DFT results

With DFT (r2SCAN), we obtain for SnPbS2 in P4mm a calculated VBM–CBM gap of 0.60 eV. As measured, SnPbS2 (Pnma) has an optical gap of 1.05 eV.
Calculations on ordered Hg0.25Zn0.75Se in P3m1 (with the lattice vectors of HgZn3S4) with DFT-PBE yield a calculated VBM–CBM gap of 0.72 eV.
Calculations on FeNi in P4/nmm with DFT-PBEsol yield a calculated VBM–CBM gap of 0.00 eV.
Calculations on PtCoGeSi in Pm (under biaxial strain of -1.5% in the (001) plane) with DFT-PBE yield a calculated VBM–CBM gap of 0.00 eV.
Calculations on ordered Sc0.6In0.2Al0.2N in Cm with DFT (r2SCAN) yield a calculated VBM–CBM gap of 1.62 eV.
With HSE06@PBE, we obtain for vacancy-ordered double perovskite cesium hexachloroplumbate(IV) in Fm-3m a calculated VBM–CBM gap of 2.55 eV.
Calculations on a nanosheet of Bi3SbS6 with DFT-PBE yield a calculated VBM–CBM gap of 0.89 eV.
With DFT-PBE, we obtain for gallium bismuthide (GaBi) in Pm-3m a calculated VBM–CBM gap of 0.00 eV.
Calculations on zinc silicate (Zn2SiO4) in I-42d (+3.6% axial strain in the [001] direction) with HSE06@PBE yield a calculated VBM–CBM gap of 4.67 eV. Measurements on unstrained Zn2SiO4 (willemite, R-3) find a band gap of 5.4 eV.
Calculations on Ga8Te2Se5S in P3m1 (-1.5% uniaxial strain along [11-20], other dimensions held) with HSE06@PBE yield a calculated VBM–CBM gap of 0.95 eV.
With HSE06@PBE, we obtain for rutile hafnium oxide in P42/mnm (under biaxial strain of +2.4% in the (001) plane) a calculated VBM–CBM gap of 5.59 eV. Experiment gives unstrained HfO2 (monoclinic, P21/c) a band gap of 5.31 eV (powder, 300 K, diffuse reflectance).
With hybrid DFT (HSE06), we obtain for vanadium(II) chloride (VCl2) in C2/m (sheared by +4.5% between the [010] and [001] axes) a calculated VBM–CBM gap of 4.12 eV.
Calculations on wurtzite magnesium oxide in P63mc (with the lattice vectors of ZnO) with DFT (r2SCAN) yield a calculated VBM–CBM gap of 4.34 eV. When unstrained MgO (Fm-3m) is measured, the band gap is 7.8 eV (direct).
With PBE+D3, we obtain for ordered Li4Si0.5Ge0.5O4 in Amm2 (+1% strain along [010], no Poisson relaxation) a calculated VBM–CBM gap of 4.36 eV.
Calculations on InZn8Y2Ag in Pmmm with DFT (r2SCAN) yield a calculated VBM–CBM gap of 0.00 eV.
With hybrid DFT (HSE06), we obtain for hafnium germanate (HfGeO4) in P-4m2 a calculated VBM–CBM gap of 2.62 eV.